DFT results

* monoclinic W4Se7Te (Cm), -1.2% biaxial strain parallel to (100): GFN1-xTB (tight binding) cell volume per atom 19 Å³/atom
* trigonal Ge3Si (P3m1), +2.4% biaxial strain parallel to (0001): MACE-MPA-0 (machine-learned potential) cell volume per atom 24 Å³/atom
* face-centered cubic gold: PBE cell volume per atom 18 Å³/atom [experimental value: volume 16.96 Å³/atom (diffraction)]
* orthorhombic copper(II) fluoride (CuF2) (Pbca): MACE-MPA-0+D3(BJ) (machine-learned potential) cell volume per atom 12 Å³/atom [experimental value: CuF2 (P21/c): volume 11.57 Å³/atom (diffraction)]
* monoclinic lanthanum yttrium lutetium oxide (La2YLuO6) (P2_1/c), +2% biaxial strain parallel to (001): PBE cell volume per atom 15 Å³/atom
* hexagonal tantalum niobium nitride (TaNbN2) (P-6): PBE cell volume per atom 11 Å³/atom
* cubic strontium zirconium lead oxide (Sr2ZrPbO6) (Fm-3m): r2SCAN cell volume per atom 15 Å³/atom
* tetragonal intermetallic LiZn2Al2 (P4/nmm): PET-OMAD-S (machine-learned potential) cell volume per atom 17 Å³/atom
* cubic Cu4Zn4AsP3 (P-43m), +3% biaxial strain parallel to (001): r²SCAN+rVV10 cell volume per atom 15 Å³/atom
* In2AlP2As (P3m1), at 2 GPa: PBE cell volume per atom 25 Å³/atom
* rhombohedral silver indium telluride (AgInTe2) (R3m), -1.6% biaxial strain parallel to (11-20): AM05 cell volume per atom 27 Å³/atom [experimental value: unstrained AgInTe2 (I-42d): volume 33.02 Å³/atom (diffraction)]
* monoclinic Sn3S2Se4 (Cm): PBE+D3(BJ) cell volume per atom 25 Å³/atom